r²SCAN+D3(BJ) predicts that HgO (space group P3_221, #154) has an electron effective mass of 2.16 mₑ.
GGA-PBE gives Ru4GePb (space group P-6, #174) a ρ of 11.64 g/cc, a ⟨dNN⟩ of 2.502 Å, a unit cell dimension a of 6.540 Å, a unit-cell parameter c of 7.905 Å and a mean distance between the lead site and the 9 closest atoms of 2.807 Å.
GFN1-xTB (tight binding) predicts that zinc-blende AlP (-4.5% uniaxial strain along [110]) has a strain energy per atom of 15.19 meV atom⁻¹ and a uniaxial normal stress (compression negative) of -5.184 GPa.
PET-OMat-S (machine-learned potential) gives Ni4GeS8 (space group F-43m, #216) a heat of formation of -0.23 eV/atom.
SevenNet-l3i5 (machine-learned potential) predicts that PNbS4 (space group I-4) (-1% biaxial strain in the (001) plane) has a volume of 27.5 A^3/atom.
GGA-PBEsol gives BaSrPbZrO6 (space group F-43m, #216) a heat of formation of -2.57 eV/atom.
MACE-MPA-0 (machine-learned potential) gives Na4RuO4 (space group I4/m, #87) a G_VRH of 25.01 GPa, a Hill Young's modulus EH of 62.57 GPa, a single-crystal elastic constant C11 of 62.74 GPa, a single-crystal elastic constant C12 of 22.72 GPa, a single-crystal elastic constant C13 of 29.66 GPa and a single-crystal elastic constant C33 of 98.52 GPa.
GGA-PBE predicts that TiPtSi2 (space group Pmmm) has a D(E) averaged from about 0.2 eV below to about 0.2 eV above EF of 0.539 states/eV per atom and an average Fermi velocity of 4.635 10⁵ m/s.
PET-OMat-S (machine-learned potential) predicts that LaNi2BiSi (space group I4mm, #107) has a volume of 19.5 A^3/atom.
GW (G₀W₀@PBE) predicts that 4H-SiC (+0.8% uniaxial strain along [1-100]) has a computed lowest direct bandgap of 4.253 eV. When unstrained SiC (3C, F-43m) is measured, the smallest direct gap is 6.0 eV (298 K).
PBE+D3(BJ) gives ordered ZnS0.5Se0.5 (space group P-4m2, #115) a volume of 21.0 A^3/atom.
SCAN predicts that Re2Si (space group I4/mmm) has a D(E) averaged from about 0.2 eV below to about 0.2 eV above EF of 0.375 states/eV per atom and an average Fermi velocity of 6.942 10⁵ m/s.
HSE03 gives YScAlN3 (space group Imm2) a computed E_gap of 1.36 eV.
PET-OMAD-S (machine-learned potential) predicts that W5GeSi9 (space group Imm2) has a volume of 13.5 A^3/atom.
GGA-PBEsol gives Fe5Co2MnNi2 (space group P4/mmm, #123) (-3% uniaxial strain along [100], other dimensions held) a ⟨dNN⟩ of 2.392 Å, a minimum first-shell coordination distance d_min of Mn of 2.397 Å and a longest Mn bond length in the first coordination shell of 2.849 Å.
TPSS gives Mg4WSiO8 (space group P3m1, #156) (remark: doubtful: it includes the strain energy of another functional's geometry) a heat of formation of -2.37 eV/atom.
RPBE gives K4ZnP2 (space group C222_1, #20) (+4.5% biaxial strain in the (001) plane) an electron effective mass of 0.26 mₑ.
GGA-PBEsol predicts that ZrHfO4 (space group P21/c) has a ρ of 7.333 g/cc, a ⟨dNN⟩ of 2.085 Å, a unit cell dimension a of 5.817 Å, a unit-cell parameter b of 4.841 Å, a unit-cell parameter c of 5.816 Å and a conventional unit cell angle β of 112.6 degrees.
PBE+D3(BJ) gives GaSb3Se4Te2 (space group R3m) (remark: doubtful) a D(E) averaged from about 0.2 eV below to about 0.2 eV above EF of 0.083 states/eV per atom.
GGA-PBE gives NaLi2CuHfSe4 (space group P-42m, #111) a computed E_gap of 2.24 eV.
GGA-PBEsol gives SnSi4C3Ge2 (space group R3m, #160) (at 1.5 GPa) a computed E_gap of 0.00 eV.
SCAN predicts that KScF4 (space group I-4m2, #119) has an electron effective mass of 2.71 mₑ.
GGA-PBE predicts that Ta2MoOs (space group Fm-3m, #225) has a lowest optical phonon frequency at Γ (imaginary shown as negative) of 157.6 cm⁻¹.
LDA predicts that InGa4Sb3As2 (space group R3m, #160) has a computed E_gap of 0.00 eV.
GGA-PBE gives ordered W0.125Mo0.875N (space group P2/m, #10) (-0.5% biaxial strain in the (100) plane) a volume of 10.0 A^3/atom.
LDA predicts that HfSi5C6 (space group P3m1, #156) has a hole effective mass (harmonic mean over directions) of 0.837 mₑ.
rigid-ion Morse (force field) gives ordered Ge0.25Si0.75O2 (space group C2/m, #12) (-0.5% biaxial strain in the (001) plane) a volume of 8.6 A^3/atom.
LDA predicts that B20 MnSi (-2.25% biaxial strain in the (001) plane, other dimensions held) has a D(E) averaged from about 0.2 eV below to about 0.2 eV above EF of 1.002 states/eV per atom, a spin polarization P close to the Fermi level of -3.36 % and a maximum atom-resolved spin moment of 0.432 μ_B. As measured, unstrained MnSi (cubic B20, P213) has an ordered moment of 0.4 μB (for Mn, 0 K).
PBE+D3(BJ) predicts that Ag5InSn2 (space group Pmm2) (at 2 GPa) has a D(E) averaged from about 0.2 eV below to about 0.2 eV above EF of 0.282 states/eV per atom.
GGA-PBEsol gives Ag2Cu2SeTe (space group P4mm) a heat of formation of -0.01 eV/atom.
PBE0@PBE predicts that Sr2LaNbO6 (space group Pmm2, #25) (+3% biaxial strain in the (001) plane, other dimensions held) has a computed lowest direct bandgap of 4.956 eV.
r²SCAN gives ErNi4Ag (space group F-43m, #216) (-0.5% biaxial strain in the (001) plane) a maximum atom-resolved spin moment of 2.857 μ_B and a half-trace of the in-plane stress tensor (compression negative) of -1.185 GPa.